Within PET-OMat-S (machine-learned potential), CsCdF2I (space group No. 47) (+1% (001) biaxial strain, out-of-plane dimension fixed) is found to have an energy relative to the unstrained cell of 1.268 meV/atom and a mean in-plane stress, positive in tension of 0.714 GPa. PbGeSSe (space group Pm) was studied in rev-vdW-DF2, where its mean distance from the Pb site to its 3 nearest neighbours equals 2.927 Å. Within DFT (PBEsol), HfZrO4 (space group No. 115) (remark: doubtful: two programs disagree under PBEsol) is found to have a static dielectric constant of 62.1. As measured, Hf0.5Zr0.5O2 (ferroelectric orthorhombic, Pca21) has a static permittivity of 40 (film, 10 nm, C-V measurement). ZnNiTe2 (space group P-3m1) was studied in SevenNet-0 (machine-learned potential) (remark: without LO-TO splitting), where its highest zone-center phonon frequency equals 176 cm⁻¹. Within DFT (PBEsol), KAg2PS4 (space group No. 121) (+3% (100) biaxial strain, out-of-plane dimension fixed) is found to have a lowest optical phonon at the zone centre (negative if imaginary) of 21.87 cm⁻¹, a mean electronic relative permittivity of 6.024 and a long-wavelength refractive index (mean over directions) of 2.454. Within r2SCAN meta-GGA, a 2D sheet of MnMgSSe (cell parameters taken from MnFeSSe) is found to have a density of states within about 0.2 eV of the Fermi level of 0.129 states/eV per atom, a spin polarisation near the Fermi level of -6.16 % and a largest spin moment on one atom of 3.928 μB. Within DFT (PBE), Al2PAs (space group No. 156) is found to have an elastic constant C33 of 154.6 GPa, an elastic constant C44 of 34.53 GPa, a Poisson's ratio (Hill average) of 0.263, a Vickers hardness (empirical estimate) of 6.341 GPa, a longitudinal speed of sound in a polycrystal of 6.601 km/s and a transverse speed of sound in a polycrystal of 3.744 km/s. CdZnSSe (space group No. 156) was studied in vdW-DF-cx, where its lowest optical phonon at the zone centre (negative if imaginary) equals 38.58 cm⁻¹. I2O5 (space group No. 14) ((010) plane strained biaxially by +1.5%) was studied in vdW-DF-C09, where its mean electron effective mass equals 0.80 electron masses. TiSn3S3Se5 (space group P3m1) was studied in r2SCAN+rVV10 (remark: doubtful: it includes the strain energy of another functional's geometry), where its formation energy equals -0.69 eV per atom. Within MACE-MPA-0 (machine-learned potential), Pt3Pd5Ge8 (space group No. 6) (+1% (100) biaxial strain, out-of-plane dimension fixed) is found to have an energy relative to the unstrained cell of 2.538 meV/atom and a mean in-plane stress, positive in tension of 2.372 GPa. Within DFT (PBEsol), MoAg (space group No. 123) ((001) plane strained biaxially by +1.2%) is found to have a lattice constant a of 2.674 Å, a lattice constant c of 4.440 Å, a density of 10.66 g/cm³, a mean distance to the nearest neighbour of 2.674 Å, a shortest distance from Mo to its first shell of neighbours of 2.674 Å and a longest distance from Mo to its first shell of neighbours of 2.916 Å.